Crystal & Symmetry & System & Method & Remark & Result & lab value \\
\hline
zinc gallium oxide spinel & - & - & HSE06@PBE & - & computed lowest direct band-gap energy E$_{dir}$ 4.469 eV & - \\
Ge2Si3C3Sn2 & P3m1 & +1% biaxial strain in the (0001) plane & rev-vdW-DF2 & - & a 3.318 angstrom; c-axis length 17.77 angstrom; mass per unit volume 4.928 g/cc; average nearest-neighbor distance 2.090 angstrom; shortest Ge–X distance (X in the first shell) 2.323 angstrom; longest Ge bond length in the first coordination shell 2.731 angstrom & - \\
Ni$_2$H & R$\bar{3}$m & +1% uniaxial strain along [0001] & PET-OMat-S (machine-learned potential) & - & elastic strain energy 0.505 meV atom⁻¹; applied uniaxial stress (σ > 0 for tension) 2.113 GPa & - \\
MgInTe$_2$I & P2/m & on the lattice of MgInSe2I & PBEsol & - & computed bandgap 0.00 eV & - \\
Y$_2$Sc$_2$AlN$_5$ & C2/m & - & PET-OMAD-S (machine-learned potential) & - & minimum optical phonon frequency ω$_{min}$ at the Γ point (imaginary modes negative) -53.66 cm-1 & - \\
AlRuO$_3$ & Pm$\bar{3}$m & - & r²SCAN & not the ground state & mean atomic volume 9.9 Å^3/atom & - \\
cubic niobium(III) nitride & - & - & WC & - & N(E) within ~0.2 eV of E$_F$ 0.472 states/eV per atom & - \\
ordered Sc$_{0.25}$Ga$_{0.25}$Al$_{0.5}$N & P$\bar{4}$2m & - & PBE & - & computed lowest direct band-gap energy E$_{dir}$ 3.236 eV & - \\
platinum diphosphide & C2/c & - & PBE & - & bulk modulus B$_0$ 130 GPa & - \\
Fe2IrPd2Ni3 & Pmm2 & - & PET-OMat-S (machine-learned potential) & without LO-TO splitting & ω$_{max}$(Γ) 252 cm-1 & - \\
BaFe$_2$P$_2$ & I4/mmm & -3% biaxial strain in the (100) plane & PBEsol & - & mean atomic volume 16.7 Å^3/atom & unstrained BaFe2P2 (I4/mmm): volume = 18.35 Å³/atom (diffraction) \\
Hg$_2$PBr & P3m1 & - & PBE & - & mass per unit volume 7.812 g/cc; average nearest-neighbor distance 2.731 angstrom; a 4.111 angstrom; c-axis length 7.437 angstrom; mean distance between the phosphorus site and the 6 closest atoms 2.731 angstrom & - \\
ordered BaZr$_{0.5}$Ti$_{0.5}$O$_3$ & Amm2 & on the lattice of Pb2ZrTiO6 & PBE & - & average nearest-neighbor distance 2.126 angstrom; mean distance between the barium site and the 5 closest atoms 2.850 angstrom & - \\
Sc$_2$YAlN$_4$ & P4/mmm & - & PBEsol0 & - & computed lowest direct band-gap energy E$_{dir}$ 1.776 eV & - \\
LiAlSn$_2$O$_6$ & R3 & - & MACE-MPA-0 (machine-learned potential) & - & heat of formation -2.14 eV per atom & - \\
Li4CTe6O & P-62m & - & PBE & - & mean atomic volume 23.6 Å^3/atom & - \\
β-tetraphosphorus pentasulfide & - & +1.8% shear strain between [100] and [010] & PBE0@PBE & - & computed bandgap 3.89 eV & - \\
HfZrNiP & P2$_1$/m & - & MACE-MPA-0 (machine-learned potential) & - & heat of formation -0.98 eV per atom & - \\
Cd2Mg2S3Se & Pmm2 & - & MS2 & - & direction-averaged hole mass m$_h$ (harmonic mean) 0.562 m_0 & - \\
Tl$_2$As$_2$SnS$_6$ & P$\bar{3}$ & +1.5% uniaxial strain along [0001] & PBE & - & strain averaged over the two transverse directions -0.142 % & - \\
Pb$_2$GaVO$_6$ & Pmm2 & - & SevenNet-l3i5 (machine-learned potential) & - & mean atomic volume 14.0 Å^3/atom & - \\
rock-salt strontium monoxide & Fm$\bar{3}$m & - & r²SCAN & without LO-TO splitting & ω$_{max}$(Γ) 217 cm-1 & highest zone-centre phonon = 224 cm⁻¹ \\
CdHg3STe3 & Pmm2 & +2.25% uniaxial strain along [100], other dimensions held & PBE & - & average nearest-neighbor distance 2.758 angstrom; shortest Te–X distance (X in the first shell) 2.857 angstrom; longest Te bond length in the first coordination shell 2.915 angstrom & - \\
Fe$_2$Co$_3$Cu$_3$ & P4mm & - & PBE+D2 & - & computed bandgap 0.00 eV & - \\
ordered W$_{0.5}$Mo$_{0.5}$Te$_2$ & P$\bar{6}$m2 & at 1.5 GPa & r2SCAN+rVV10 & - & minimum optical phonon frequency ω$_{min}$ at the Γ point (imaginary modes negative) 27.41 cm-1 & - \\
mercury dibromide & P4$_2$/nmc & -3% biaxial strain in the (001) plane, other dimensions held & LDA & - & elastic strain energy 9.185 meV atom⁻¹; mean biaxial stress (tension positive) -1.714 GPa & - \\
Ag$_3$Cu$_3$Sn$_2$ & Pmm2 & -2% biaxial strain in the (001) plane & PBEsol & - & mean atomic volume 16.0 Å^3/atom & - \\
lithium hexafluoroarsenate(V) & R$\bar{3}$ & +3% biaxial strain in the (10-10) plane & PBE & - & mean atomic volume 13.4 Å^3/atom & - \\
α-gallium mononitride & - & - & r2SCAN0 & - & computed lowest direct band-gap energy E$_{dir}$ 3.941 eV & band gap = 3.51 eV (wurtzite, 2 K) \\
ScTaSe2Te2 & P3m1 & -2% uniaxial strain along [11-20] & PBE+D3(BJ) & - & elastic strain energy 2.802 meV atom⁻¹; applied uniaxial stress (σ > 0 for tension) -1.595 GPa & - \\
Zr$_9$Nb & P$\bar{6}$m2 & at 10 GPa & revTPSS & - & computed bandgap 0.00 eV & - \\
ordered Mg$_{0.25}$Zn$_{0.75}$Te & P3m1 & - & r2SCAN+D3(BJ) & doubtful: it includes the strain energy of another functional's geometry & heat of formation -0.63 eV per atom & - \\